hexagonal Ta2ZrN3 [P6_3/mmc, no. 194] by PET-MAD-S 1.6 (machine-learned potential) => V/N 11.3 Å^3/atom
L12 ScRh3 by r²SCAN+SOC => V/N 14.9 Å^3/atom [measured: volume 14.83 Å³/atom (diffraction)]
α-GaN, uniaxial [11-20] strain of -1.2% by GFN1-xTB (tight binding) => V/N 12.9 Å^3/atom [measured: unstrained GaN (P63mc): volume 11.52 Å³/atom (diffraction)]
Al5P2As3 [I-4m2], at 3 GPa by DFT-PBEsol => V/N 21.1 Å^3/atom
ZnO [R3m] by PET-OMat-S+D3(BJ) (machine-learned potential) => V/N 12.1 Å^3/atom [measured: ZnO (P63mc): volume 11.80 Å³/atom (diffraction)]
cubic Fr2BaSrF6 [Fm-3m, no. 225] by PET-MAD-S 1.6 (machine-learned potential) => V/N 24.2 Å^3/atom
monoclinic Pt2AgAu [P2/m, no. 10], (001)-plane biaxial strain: -1% by SOGGA => V/N 15.4 Å^3/atom
rhombohedral Y2Sc2AlN5 [R-3m, no. 166] by AM05 => V/N 11.8 Å^3/atom